Computed values

At the Boltzmann equation in PET-MAD, on a structure that the potential relaxed and DFT didn't level, MgBeSe₂ (I4̄2d, tetragonal) (temperature: 300) shows a ratio of coherences' conductivity κC to total lattice thermal conductivity at 300 K (Boltzmann equation, machine-learned force field) of 0.79 %, a fraction of the scattering of heat-carrying phonons arising from four-phonon (4ph) processes at 300 K in a Boltzmann transport calculation with a machine learning interatomic potential (MLIP) of 7.5 %, a phonon mean free path at 50% cumulative lattice thermal conductivity at 300 K (BTE, machine-learning potential) of 119.6 nm, an aa component of the lattice thermal conductivity tensor at 300 K (phonon Boltzmann equation, ML interatomic potential) of 21.19 W m⁻¹ K⁻¹, a lattice thermal conductivity κb at 300 K from BTE calculations with an ML potential of 21.19 W m⁻¹ K⁻¹ and a κL along c at 300 K (MLIP-BTE) of 18.47 W m⁻¹ K⁻¹. At the Boltzmann equation in PET-MAD, on a structure that the potential relaxed and DFT didn't level, magnesium telluride (MgTe) (F4̄3m, cubic) (temperature: 300) shows a ratio of coherences' conductivity κC to total lattice thermal conductivity at 300 K (Boltzmann equation, machine-learned force field) of 1.06 %, a fraction of the scattering of heat-carrying phonons arising from four-phonon (4ph) processes at 300 K in a Boltzmann transport calculation with a machine learning interatomic potential (MLIP) of 19.8 %, a phonon mean free path at 50% cumulative lattice thermal conductivity at 300 K (BTE, machine-learning potential) of 153.3 nm, an aa component of the lattice thermal conductivity tensor at 300 K (phonon Boltzmann equation, ML interatomic potential) of 17.02 W m⁻¹ K⁻¹, a lattice thermal conductivity κb at 300 K from BTE calculations with an ML potential of 17.02 W m⁻¹ K⁻¹ and a κL along c at 300 K (MLIP-BTE) of 17.02 W m⁻¹ K⁻¹. At the Boltzmann equation in PET-MAD, on a structure that the potential relaxed and DFT didn't level, AlGe₂P (Pmm2, orthorhombic) (temperature: 300) shows a ratio of coherences' conductivity κC to total lattice thermal conductivity at 300 K (Boltzmann equation, machine-learned force field) of 1.25 %, a fraction of the scattering of heat-carrying phonons arising from four-phonon (4ph) processes at 300 K in a Boltzmann transport calculation with a machine learning interatomic potential (MLIP) of 7.5 %, a phonon mean free path at 50% cumulative lattice thermal conductivity at 300 K (BTE, machine-learning potential) of 115.9 nm, an aa component of the lattice thermal conductivity tensor at 300 K (phonon Boltzmann equation, ML interatomic potential) of 30.56 W m⁻¹ K⁻¹, a lattice thermal conductivity κb at 300 K from BTE calculations with an ML potential of 15.73 W m⁻¹ K⁻¹ and a κL along c at 300 K (MLIP-BTE) of 21.78 W m⁻¹ K⁻¹. At the Boltzmann equation in PET-MAD, on a structure that the potential relaxed and DFT didn't level, K₂BaBeI₄Br₂ (Cmc2₁, orthorhombic) (temperature: 300) shows a ratio of coherences' conductivity κC to total lattice thermal conductivity at 300 K (Boltzmann equation, machine-learned force field) of 29.71 %, a fraction of the scattering of heat-carrying phonons arising from four-phonon (4ph) processes at 300 K in a Boltzmann transport calculation with a machine learning interatomic potential (MLIP) of 14.6 %, a phonon mean free path at 50% cumulative lattice thermal conductivity at 300 K (BTE, machine-learning potential) of 12.8 nm, an aa component of the lattice thermal conductivity tensor at 300 K (phonon Boltzmann equation, ML interatomic potential) of 0.28 W m⁻¹ K⁻¹, a lattice thermal conductivity κb at 300 K from BTE calculations with an ML potential of 0.34 W m⁻¹ K⁻¹ and a κL along c at 300 K (MLIP-BTE) of 0.44 W m⁻¹ K⁻¹. According to Boltzmann equation in PET-MAD, on a structure that the potential relaxed and DFT didn't, Cs3NaHf2O6 (Ima2) (temperature: 300) has a ratio of coherences' conductivity κC to total lattice thermal conductivity at 300 K (Boltzmann equation, machine-learned force field) of 39.00 %, a fraction of the scattering of heat-carrying phonons arising from four-phonon (4ph) processes at 300 K in a Boltzmann transport calculation with a machine learning interatomic potential (MLIP) of 12.0 %, a phonon mean free path at 50% cumulative lattice thermal conductivity at 300 K (BTE, machine-learning potential) of 2.0 nm, an aa component of the lattice thermal conductivity tensor at 300 K (phonon Boltzmann equation, ML interatomic potential) of 1.36 W m⁻¹ K⁻¹, a lattice thermal conductivity κb at 300 K from BTE calculations with an ML potential of 0.57 W m⁻¹ K⁻¹ and a κL along c at 300 K (MLIP-BTE) of 0.43 W m⁻¹ K⁻¹. According to Boltzmann equation in PET-MAD, on a structure that the potential relaxed and DFT didn't, HgSbO₃ (P4₁2₁2, tetragonal) (temperature: 300) has a ratio of coherences' conductivity κC to total lattice thermal conductivity at 300 K (Boltzmann equation, machine-learned force field) of 48.44 %, a fraction of the scattering of heat-carrying phonons arising from four-phonon (4ph) processes at 300 K in a Boltzmann transport calculation with a machine learning interatomic potential (MLIP) of 10.2 %, a phonon mean free path at 50% cumulative lattice thermal conductivity at 300 K (BTE, machine-learning potential) of 2.3 nm, an aa component of the lattice thermal conductivity tensor at 300 K (phonon Boltzmann equation, ML interatomic potential) of 0.96 W m⁻¹ K⁻¹, a lattice thermal conductivity κb at 300 K from BTE calculations with an ML potential of 0.96 W m⁻¹ K⁻¹ and a κL along c at 300 K (MLIP-BTE) of 1.21 W m⁻¹ K⁻¹. According to Boltzmann equation in PET-MAD, on a structure that the potential relaxed and DFT didn't, tin(IV) fluoride (SnF₄) (I4/mmm, tetragonal) (temperature: 300) has a ratio of coherences' conductivity κC to total lattice thermal conductivity at 300 K (Boltzmann equation, machine-learned force field) of 5.16 %, a fraction of the scattering of heat-carrying phonons arising from four-phonon (4ph) processes at 300 K in a Boltzmann transport calculation with a machine learning interatomic potential (MLIP) of 15.0 %, a phonon mean free path at 50% cumulative lattice thermal conductivity at 300 K (BTE, machine-learning potential) of 15.2 nm, an aa component of the lattice thermal conductivity tensor at 300 K (phonon Boltzmann equation, ML interatomic potential) of 8.43 W m⁻¹ K⁻¹, a lattice thermal conductivity κb at 300 K from BTE calculations with an ML potential of 8.43 W m⁻¹ K⁻¹ and a κL along c at 300 K (MLIP-BTE) of 1.40 W m⁻¹ K⁻¹. According to Boltzmann equation in PET-MAD, on a structure that the potential relaxed and DFT didn't, Cu₃TaTe₃S (R3m, rhombohedral) (temperature: 300) has a ratio of coherences' conductivity κC to total lattice thermal conductivity at 300 K (Boltzmann equation, machine-learned force field) of 0.96 %, a fraction of the scattering of heat-carrying phonons arising from four-phonon (4ph) processes at 300 K in a Boltzmann transport calculation with a machine learning interatomic potential (MLIP) of 12.9 %, a phonon mean free path at 50% cumulative lattice thermal conductivity at 300 K (BTE, machine-learning potential) of 106.8 nm, an aa component of the lattice thermal conductivity tensor at 300 K (phonon Boltzmann equation, ML interatomic potential) of 4.93 W m⁻¹ K⁻¹, a lattice thermal conductivity κb at 300 K from BTE calculations with an ML potential of 4.93 W m⁻¹ K⁻¹ and a κL along c at 300 K (MLIP-BTE) of 5.03 W m⁻¹ K⁻¹. According to Boltzmann equation in PET-MAD, on a structure that the potential relaxed and DFT didn't, Cu2Pt4SiB2S10 (C222) (temperature: 300) has a ratio of coherences' conductivity κC to total lattice thermal conductivity at 300 K (Boltzmann equation, machine-learned force field) of 1.28 %, a fraction of the scattering of heat-carrying phonons arising from four-phonon (4ph) processes at 300 K in a Boltzmann transport calculation with a machine learning interatomic potential (MLIP) of 6.2 %, a phonon mean free path at 50% cumulative lattice thermal conductivity at 300 K (BTE, machine-learning potential) of 149.6 nm, an aa component of the lattice thermal conductivity tensor at 300 K (phonon Boltzmann equation, ML interatomic potential) of 13.28 W m⁻¹ K⁻¹, a lattice thermal conductivity κb at 300 K from BTE calculations with an ML potential of 7.39 W m⁻¹ K⁻¹ and a κL along c at 300 K (MLIP-BTE) of 16.13 W m⁻¹ K⁻¹. At the Boltzmann equation in PET-OMat, on a structure that the potential relaxed and DFT didn't level, Li₃Zr₄Ni₄In₃Pb (R3m, rhombohedral) (temperature: 300) shows a ratio of coherences' conductivity κC to total lattice thermal conductivity at 300 K (Boltzmann equation, machine-learned force field) of 3.05 %, a fraction of the scattering of heat-carrying phonons arising from four-phonon (4ph) processes at 300 K in a Boltzmann transport calculation with a machine learning interatomic potential (MLIP) of 5.4 %, a phonon mean free path at 50% cumulative lattice thermal conductivity at 300 K (BTE, machine-learning potential) of 36.0 nm, an aa component of the lattice thermal conductivity tensor at 300 K (phonon Boltzmann equation, ML interatomic potential) of 5.63 W m⁻¹ K⁻¹, a lattice thermal conductivity κb at 300 K from BTE calculations with an ML potential of 5.63 W m⁻¹ K⁻¹ and a κL along c at 300 K (MLIP-BTE) of 4.16 W m⁻¹ K⁻¹. According to Boltzmann equation in PET-MAD, on a structure that the potential relaxed and DFT didn't, HgAs4 (P212121) (temperature: 300) has a ratio of coherences' conductivity κC to total lattice thermal conductivity at 300 K (Boltzmann equation, machine-learned force field) of 9.61 %, a fraction of the scattering of heat-carrying phonons arising from four-phonon (4ph) processes at 300 K in a Boltzmann transport calculation with a machine learning interatomic potential (MLIP) of 15.3 %, a phonon mean free path at 50% cumulative lattice thermal conductivity at 300 K (BTE, machine-learning potential) of 33.9 nm, an aa component of the lattice thermal conductivity tensor at 300 K (phonon Boltzmann equation, ML interatomic potential) of 0.71 W m⁻¹ K⁻¹, a lattice thermal conductivity κb at 300 K from BTE calculations with an ML potential of 0.73 W m⁻¹ K⁻¹ and a κL along c at 300 K (MLIP-BTE) of 0.55 W m⁻¹ K⁻¹. According to Boltzmann equation in PET-MAD, on a structure that the potential relaxed and DFT didn't, Na2InAlSn4 (P21) (temperature: 300) has a ratio of coherences' conductivity κC to total lattice thermal conductivity at 300 K (Boltzmann equation, machine-learned force field) of 20.24 %, a fraction of the scattering of heat-carrying phonons arising from four-phonon (4ph) processes at 300 K in a Boltzmann transport calculation with a machine learning interatomic potential (MLIP) of 15.3 %, a phonon mean free path at 50% cumulative lattice thermal conductivity at 300 K (BTE, machine-learning potential) of 19.0 nm, an aa component of the lattice thermal conductivity tensor at 300 K (phonon Boltzmann equation, ML interatomic potential) of 0.64 W m⁻¹ K⁻¹, a lattice thermal conductivity κb at 300 K from BTE calculations with an ML potential of 0.56 W m⁻¹ K⁻¹ and a κL along c at 300 K (MLIP-BTE) of 0.74 W m⁻¹ K⁻¹. According to Boltzmann equation in PET-MAD, on a structure that the potential relaxed and DFT didn't, As₂Te₂Se (P2₁/c, monoclinic) (temperature: 300) has a ratio of coherences' conductivity κC to total lattice thermal conductivity at 300 K (Boltzmann equation, machine-learned force field) of 4.76 %, a fraction of the scattering of heat-carrying phonons arising from four-phonon (4ph) processes at 300 K in a Boltzmann transport calculation with a machine learning interatomic potential (MLIP) of 7.8 %, a phonon mean free path at 50% cumulative lattice thermal conductivity at 300 K (BTE, machine-learning potential) of 20.6 nm, an aa component of the lattice thermal conductivity tensor at 300 K (phonon Boltzmann equation, ML interatomic potential) of 2.31 W m⁻¹ K⁻¹, a lattice thermal conductivity κb at 300 K from BTE calculations with an ML potential of 0.46 W m⁻¹ K⁻¹ and a κL along c at 300 K (MLIP-BTE) of 1.36 W m⁻¹ K⁻¹. At the Boltzmann equation in PET-MAD, on a structure that the potential relaxed and DFT didn't level, YNiSb (P6₃mc, hexagonal) (temperature: 300) shows a ratio of coherences' conductivity κC to total lattice thermal conductivity at 300 K (Boltzmann equation, machine-learned force field) of 9.46 %, a fraction of the scattering of heat-carrying phonons arising from four-phonon (4ph) processes at 300 K in a Boltzmann transport calculation with a machine learning interatomic potential (MLIP) of 8.0 %, a phonon mean free path at 50% cumulative lattice thermal conductivity at 300 K (BTE, machine-learning potential) of 14.7 nm, an aa component of the lattice thermal conductivity tensor at 300 K (phonon Boltzmann equation, ML interatomic potential) of 3.52 W m⁻¹ K⁻¹, a lattice thermal conductivity κb at 300 K from BTE calculations with an ML potential of 3.52 W m⁻¹ K⁻¹ and a κL along c at 300 K (MLIP-BTE) of 3.48 W m⁻¹ K⁻¹. Experiment gives YNiSb (F-43m) a thermal conductivity of 2.3 W/(m K) (300 K, lattice part). At the Boltzmann equation in PET-MAD, on a structure that the potential relaxed and DFT didn't level, TlBaLaSc₂S₆ (Cc, monoclinic) (temperature: 300) shows a ratio of coherences' conductivity κC to total lattice thermal conductivity at 300 K (Boltzmann equation, machine-learned force field) of 53.31 %, a fraction of the scattering of heat-carrying phonons arising from four-phonon (4ph) processes at 300 K in a Boltzmann transport calculation with a machine learning interatomic potential (MLIP) of 12.6 %, a phonon mean free path at 50% cumulative lattice thermal conductivity at 300 K (BTE, machine-learning potential) of 4.7 nm, an aa component of the lattice thermal conductivity tensor at 300 K (phonon Boltzmann equation, ML interatomic potential) of 0.69 W m⁻¹ K⁻¹, a lattice thermal conductivity κb at 300 K from BTE calculations with an ML potential of 0.40 W m⁻¹ K⁻¹ and a κL along c at 300 K (MLIP-BTE) of 0.67 W m⁻¹ K⁻¹. According to Boltzmann equation in PET-MAD, on a structure that the potential relaxed and DFT didn't, yttrium oxyselenide (Y₂O₂Se) (P3̄m1, trigonal) (temperature: 300) has a ratio of coherences' conductivity κC to total lattice thermal conductivity at 300 K (Boltzmann equation, machine-learned force field) of 1.05 %, a fraction of the scattering of heat-carrying phonons arising from four-phonon (4ph) processes at 300 K in a Boltzmann transport calculation with a machine learning interatomic potential (MLIP) of 5.1 %, a phonon mean free path at 50% cumulative lattice thermal conductivity at 300 K (BTE, machine-learning potential) of 32.7 nm, an aa component of the lattice thermal conductivity tensor at 300 K (phonon Boltzmann equation, ML interatomic potential) of 13.53 W m⁻¹ K⁻¹, a lattice thermal conductivity κb at 300 K from BTE calculations with an ML potential of 13.53 W m⁻¹ K⁻¹ and a κL along c at 300 K (MLIP-BTE) of 11.39 W m⁻¹ K⁻¹. At the Boltzmann equation in PET-MAD, on a structure that the potential relaxed and DFT didn't level, Mg2ZnAs2 (I41/acd) (temperature: 300) shows a ratio of coherences' conductivity κC to total lattice thermal conductivity at 300 K (Boltzmann equation, machine-learned force field) of 38.40 %, a fraction of the scattering of heat-carrying phonons arising from four-phonon (4ph) processes at 300 K in a Boltzmann transport calculation with a machine learning interatomic potential (MLIP) of 10.3 %, a phonon mean free path at 50% cumulative lattice thermal conductivity at 300 K (BTE, machine-learning potential) of 25.0 nm, an aa component of the lattice thermal conductivity tensor at 300 K (phonon Boltzmann equation, ML interatomic potential) of 0.98 W m⁻¹ K⁻¹, a lattice thermal conductivity κb at 300 K from BTE calculations with an ML potential of 0.98 W m⁻¹ K⁻¹ and a κL along c at 300 K (MLIP-BTE) of 0.81 W m⁻¹ K⁻¹. According to Boltzmann equation in PET-OMat, on a structure that the potential relaxed and DFT didn't, SnV₂O₄F₂ (C2/m, monoclinic) (temperature: 300) has a ratio of coherences' conductivity κC to total lattice thermal conductivity at 300 K (Boltzmann equation, machine-learned force field) of 2.40 %, a fraction of the scattering of heat-carrying phonons arising from four-phonon (4ph) processes at 300 K in a Boltzmann transport calculation with a machine learning interatomic potential (MLIP) of 5.4 %, a phonon mean free path at 50% cumulative lattice thermal conductivity at 300 K (BTE, machine-learning potential) of 36.6 nm, an aa component of the lattice thermal conductivity tensor at 300 K (phonon Boltzmann equation, ML interatomic potential) of 7.17 W m⁻¹ K⁻¹, a lattice thermal conductivity κb at 300 K from BTE calculations with an ML potential of 20.34 W m⁻¹ K⁻¹ and a κL along c at 300 K (MLIP-BTE) of 9.88 W m⁻¹ K⁻¹. According to Boltzmann equation in PET-MAD, on a structure that the potential relaxed and DFT didn't, KCuSc₂O₄ (P3̄m1, trigonal) (temperature: 300) has a ratio of coherences' conductivity κC to total lattice thermal conductivity at 300 K (Boltzmann equation, machine-learned force field) of 2.68 %, a fraction of the scattering of heat-carrying phonons arising from four-phonon (4ph) processes at 300 K in a Boltzmann transport calculation with a machine learning interatomic potential (MLIP) of 5.0 %, a phonon mean free path at 50% cumulative lattice thermal conductivity at 300 K (BTE, machine-learning potential) of 28.2 nm, an aa component of the lattice thermal conductivity tensor at 300 K (phonon Boltzmann equation, ML interatomic potential) of 12.16 W m⁻¹ K⁻¹, a lattice thermal conductivity κb at 300 K from BTE calculations with an ML potential of 12.16 W m⁻¹ K⁻¹ and a κL along c at 300 K (MLIP-BTE) of 7.11 W m⁻¹ K⁻¹. According to Boltzmann equation in PET-MAD, on a structure that the potential relaxed and DFT didn't, ZnGeN2 (P-4m2) (temperature: 300) has a ratio of coherences' conductivity κC to total lattice thermal conductivity at 300 K (Boltzmann equation, machine-learned force field) of 0.13 %, a fraction of the scattering of heat-carrying phonons arising from four-phonon (4ph) processes at 300 K in a Boltzmann transport calculation with a machine learning interatomic potential (MLIP) of 3.3 %, a phonon mean free path at 50% cumulative lattice thermal conductivity at 300 K (BTE, machine-learning potential) of 213.5 nm, an aa component of the lattice thermal conductivity tensor at 300 K (phonon Boltzmann equation, ML interatomic potential) of 75.82 W m⁻¹ K⁻¹, a lattice thermal conductivity κb at 300 K from BTE calculations with an ML potential of 75.82 W m⁻¹ K⁻¹ and a κL along c at 300 K (MLIP-BTE) of 63.90 W m⁻¹ K⁻¹. At the Boltzmann equation in PET-OMat, on a structure that the potential relaxed and DFT didn't level, Mn₂ClF₃ (P4/m, tetragonal) (temperature: 300) shows a ratio of coherences' conductivity κC to total lattice thermal conductivity at 300 K (Boltzmann equation, machine-learned force field) of 14.06 %, a fraction of the scattering of heat-carrying phonons arising from four-phonon (4ph) processes at 300 K in a Boltzmann transport calculation with a machine learning interatomic potential (MLIP) of 10.3 %, a phonon mean free path at 50% cumulative lattice thermal conductivity at 300 K (BTE, machine-learning potential) of 14.1 nm, an aa component of the lattice thermal conductivity tensor at 300 K (phonon Boltzmann equation, ML interatomic potential) of 1.44 W m⁻¹ K⁻¹, a lattice thermal conductivity κb at 300 K from BTE calculations with an ML potential of 1.44 W m⁻¹ K⁻¹ and a κL along c at 300 K (MLIP-BTE) of 5.10 W m⁻¹ K⁻¹. At the Boltzmann equation in PET-MAD, on a structure that the potential relaxed and DFT didn't level, Na₆Bi₂Mg₃HgO₁₂ (P2, monoclinic) (temperature: 300) shows a ratio of coherences' conductivity κC to total lattice thermal conductivity at 300 K (Boltzmann equation, machine-learned force field) of 20.32 %, a fraction of the scattering of heat-carrying phonons arising from four-phonon (4ph) processes at 300 K in a Boltzmann transport calculation with a machine learning interatomic potential (MLIP) of 5.5 %, a phonon mean free path at 50% cumulative lattice thermal conductivity at 300 K (BTE, machine-learning potential) of 14.0 nm, an aa component of the lattice thermal conductivity tensor at 300 K (phonon Boltzmann equation, ML interatomic potential) of 2.74 W m⁻¹ K⁻¹, a lattice thermal conductivity κb at 300 K from BTE calculations with an ML potential of 2.15 W m⁻¹ K⁻¹ and a κL along c at 300 K (MLIP-BTE) of 1.94 W m⁻¹ K⁻¹. According to Boltzmann equation in PET-MAD, on a structure that the potential relaxed and DFT didn't, Sc₂HfO₅ (Cmcm, orthorhombic) (temperature: 300, grain: 20) has a ratio of coherences' conductivity κC to total lattice thermal conductivity at 300 K (Boltzmann equation, machine-learned force field) of 3.70 %, a fraction of the scattering of heat-carrying phonons arising from four-phonon (4ph) processes at 300 K in a Boltzmann transport calculation with a machine learning interatomic potential (MLIP) of 4.1 %, a phonon mean free path at 50% cumulative lattice thermal conductivity at 300 K (BTE, machine-learning potential) of 58.6 nm, an aa component of the lattice thermal conductivity tensor at 300 K (phonon Boltzmann equation, ML interatomic potential) of 14.72 W m⁻¹ K⁻¹, a lattice thermal conductivity κb at 300 K from BTE calculations with an ML potential of 8.25 W m⁻¹ K⁻¹ and a κL along c at 300 K (MLIP-BTE) of 11.59 W m⁻¹ K⁻¹. At the Boltzmann equation in PET-OMat, on a structure that the potential relaxed and DFT didn't level, FeGeAsO6 (P312) (temperature: 300) shows a ratio of coherences' conductivity κC to total lattice thermal conductivity at 300 K (Boltzmann equation, machine-learned force field) of 2.51 %, a fraction of the scattering of heat-carrying phonons arising from four-phonon (4ph) processes at 300 K in a Boltzmann transport calculation with a machine learning interatomic potential (MLIP) of 3.7 %, a phonon mean free path at 50% cumulative lattice thermal conductivity at 300 K (BTE, machine-learning potential) of 38.4 nm, an aa component of the lattice thermal conductivity tensor at 300 K (phonon Boltzmann equation, ML interatomic potential) of 13.37 W m⁻¹ K⁻¹, a lattice thermal conductivity κb at 300 K from BTE calculations with an ML potential of 13.37 W m⁻¹ K⁻¹ and a κL along c at 300 K (MLIP-BTE) of 10.89 W m⁻¹ K⁻¹.